monoclinic Mg2NbNi3Sb3 in Cc, #9 was studied in GW (G0W0@r2SCAN), where its theoretical minimum direct band gap equals 0.64 eV, its theoretical Eg (with SOC) equals 0.62 eV and its theoretical Eg^dir (with SOC) equals 0.64 eV. monoclinic K2AuAlCl6 in C2, #5 was studied in r2SCAN+rVV10, where its magnitude of the Au quadrupole coupling constant equals 559 MHz and its highest-frequency Au NQR line equals 280 MHz. monoclinic CrS2IO8 in C2/m, #12 was studied in r2SCAN + SOC, where its orbital contribution to the Cr magnetic moment with spins oriented along [0.37 −0.03 1] equals -0.030 μ_B and its orbital contribution to the Cr magnetic moment with spins oriented along [1 −0.53 −0.16] equals -0.028 μ_B. The 193Ir Mössbauer spectrum of hexagonal Mg3RhIr2In3 in P-62m, #189 was studied in r²SCAN, where its quadrupole splitting ΔEQ of Ir equals -0.16 mm/s, its principal component of the electric field gradient at the iridium site equals -1.02 ×10²¹ V/m² and its η of the EFG at Ir equals 0.00. Within r²SCAN, the 193Ir Mössbauer spectrum of tetragonal Zr6RuIr in I4/mmm, #139 is found to have a quadrupole splitting ΔEQ of Ir of -0.43 mm/s, a principal component of the electric field gradient at the iridium site of -2.81 ×10²¹ V/m² and a η of the EFG at Ir of 0.00. Within r2SCAN0, cubic SmRh2 in Fd-3m, #227 is found to have a formation energy from the elements of -0.89 eV atom⁻¹. In experiments on it, the formation enthalpy is -196.5 kJ/mol (direct synthesis calorimetry at 1273 K). Within r²SCAN, anhydrite II (CaSO4) (at T = 300 K) is found to have a 50% quantile of the κL-weighted phonon frequency distribution of 91 cm^-1 and a 90% quantile of the κL-weighted phonon frequency distribution of 192 cm^-1. IrAu5Zn6 in C2/m was studied in r²SCAN, where its principal component of the electric field gradient at the iridium site equals 4.85 ×10²¹ V/m², its η of the EFG at Ir equals 0.42, its magnitude of the Ir quadrupole coupling constant equals 95.6 MHz and its highest-frequency Ir NQR line equals 49.2 MHz. Within HSE06, F on N's site in amorphous Si2N2O (mean over sites) (remark: this method failed its lab check in oxides; a learned potential made the glass; only 2 of 6 sites gave a value) is found to have a U_eff = E(q+1) + E(q−1) − 2E(q) at q = +1 of -1.21 eV and a U_eff = E(q+1) + E(q−1) − 2E(q) at q = 0 of 3.08 eV. monoclinic Ba3PS in P2_1/m, #11 was studied in r2SCAN+rVV10, where its magnetization M equals 0.00 μB/atom. Cr_Al in O-Al glass (40 at.% Al, balance O) (⟨…⟩ over sites) was studied in HSE06 (remark: this method failed its lab check; a learned potential made the glass; the carrier often lies away from the defect), where its (+/3+) level relative to the valence band maximum equals 0.16 eV and its (+/3+) level's depth below the conduction band minimum equals 5.31 eV. Within HSE06, Te_i in monoclinic Cu2SiTe3 in Cc, #9 (remark: further charges may be stable) is found to have a (2−/0) level relative to the valence band maximum of 0.73 eV and a (2−/0) level's depth below the conduction band minimum of 0.14 eV. Within r2SCAN with HSE06 band edges, C on Hf's site in monoclinic HfO2 in P21/c (in the growth that favours it most) is found to have a defect formation energy of the -3 charge state for EF at the valence band edge of 15.51 eV and a defect formation energy of the -4 charge state for EF at the valence band edge of 20.26 eV. cubic MgCu2 in Fd-3m, #227 was studied in GGA-PBE, where its B0 equals 93 GPa. Experiment gives it a bulk modulus of 88 GPa. cubic Cu6CrO8 in Pm-3, #200 (at T = 600 K) was studied in r2SCAN+U, where its lattice thermal conductivity κL equals 6.8 W/(m K), its monoisotopic lattice thermal conductivity equals 6.9 W/(m K), its phonon thermal conductivity for a grain size of 100 nm equals 5.2 W/(m K), its lattice thermal diffusivity equals 1.9 mm²/s, its constant-volume volumetric heat capacity ρc_v equals 3.70 MJ/(m³ K) and its heat-capacity-weighted anharmonic linewidth-to-frequency ratio in percent equals 5.7. tetragonal Rb2OsO2Cl4 in I4/mmm, #139 was studied in r2SCAN+rVV10, where its principal component of the electric field gradient at the osmium site equals -68.1 ×10²¹ V/m² and its η of the EFG at Os equals 0.00. Within r2SCAN + SOC, hexagonal CaCo2Ga in P6_3/mmc, #194 is found to have a Ga orbital moment for magnetization along the c axis of -0.005 μ_B and a Ga orbital magnetic moment (spin quantization axis along a) of 0.006 μ_B. Within r2SCAN+rVV10, rhombohedral Na4LaNp3Se8 in R-3m, #166 is found to have a theoretical Eg (with SOC) of 0.51 eV. Within HSE06 + SOC, orthorhombic CsLaZnTe3 in Cmcm, #63 is found to have an a-axis electrical conductivity per relaxation time σ/τ of the undoped material at 900 K of 4.4e-05 ×10¹⁸ per Ω m s, an intrinsic σ/τ along b at 900 K of 3.6e-06 ×10¹⁸ per Ω m s and an intrinsic σ/τ along c at 900 K of 1.1e-05 ×10¹⁸ per Ω m s. Within r2SCAN+rVV10, Be(0001) on Y-ended YB2(0001) (aluminium diboride structure) is found to have an equilibrium wetting angle θeq of 49 degrees. tetragonal CoRh4Zn2Sn in P4/mmm, #123 was studied in r2SCAN + SOC, where its MAE per unit volume equals 0.27 MJ/m³, its E_MCA equals 0.19 meV per magnetic atom, its μ₀H_a equals 1.9 T, its magnetic hardness parameter κ equals 1.66 and its BH_max limit equals 24 kJ/m³. Within r²SCAN, orthorhombic RbC6O2Br4 in P2_12_12_1, #19 is found to have a theoretical bandgap of 0.72 eV. monoclinic Ge5Te4Se in C2/m, #12 was studied in r2SCAN + SOC (remark: The undoped crystal's own electrons and holes change the coefficient by 10 μV/K or more up to 10¹⁸ per cm³ at 300 K, up to 10¹⁹ at 600 K and up to 10²⁰ at 900 K, and the second set's often at heavier doping and lower temperature too. Those values hang on the gap, and on giving electrons and holes the same relaxation time. r2SCAN usually makes a gap too narrow. HSE06 gives these bands a gap of 0.27 eV), where its Seebeck coefficient at zero doping and T = 600 K equals 67 μV/K and its Seebeck coefficient at zero doping and T = 900 K equals 41 μV/K. Within r²SCAN, tetragonal VMoFe2 in P4/mmm, #123 is found to have a T_Curie of 1010 K, a MFA critical temperature Tc of 1260 K, a Curie–Weiss temperature of -1220 K, an energy width of the spin-wave spectrum of 614 meV, a spin-wave stiffness of 1020 meV Å² and an exchange stiffness of 25 pJ/m.